Computed values

Compound; Symmetry; Case; Theory; Result; expt.
Li2CdSiO4; C2/m; +2.4% biaxial strain in the (001) plane; PBEsol; "maximum distance from Si to its first-shell neighbors 1.915 Å; strain along the (001) plane normal -1.238 %"; -
Pb2CdSe3; P-3m1, #164; -; r2SCAN; "elastic constant C33 83.31 GPa; elastic constant C44 28.36 GPa; Hill-averaged Poisson ratio 0.323; longitudinal acoustic velocity (polycrystalline average) 3.363 km/s; shear sound speed (polycrystalline) 1.721 km/s; θD^el 190.9 K"; -
Nb4AlN5; C2/m, #12; -1% biaxial strain parallel to (100); PBE; "DOS within ~0.2 eV of EF 0.347 states/eV per atom; average in-plane stress (tensile positive) -3.410 GPa"; -
rock-salt SnP; -; -; revTPSS; "DOS within ~0.2 eV of EF 0.321 states/eV per atom; Fermi velocity averaged over the Fermi surface 13.86 10⁵ m/s"; -
RbKTiCl6; F-43m, #216; +0.5% uniaxial deformation along [001]; PBEsol; volume per atom 26.2 A^3/atom; -
HfCo3Si4; Pm; -; LDA; formation enthalpy -0.60 eV per atom; -
α-Zr; P63/mmc; -; PBE; volume per atom 23.4 A^3/atom; volume = 23.28 Å³/atom (diffraction)
P2O3; Fd-3m, #227; -; LDA; me* 2.92 m₀; -
FePt2Ni9; P4/mmm; +3% biaxial strain in the (110) plane; LDA; magnetic moment per atom 0.74 μB/atom; -
ordered InP0.5As0.5; P-4m2, #115; -; PBEsol; "lattice constant a 4.234 Å; c 5.973 Å; ρ 5.203 g/cm3; ⟨dNN⟩ 2.577 Å"; -
eta2-AlCu; C2/m, #12; -; PBE; DOS within ~0.2 eV of EF 0.205 states/eV per atom; -
CdZnMo2O8; P2; +0.8% biaxial strain in the (100) plane; PBE0@PBE; computed lowest direct bandgap 4.732 eV; -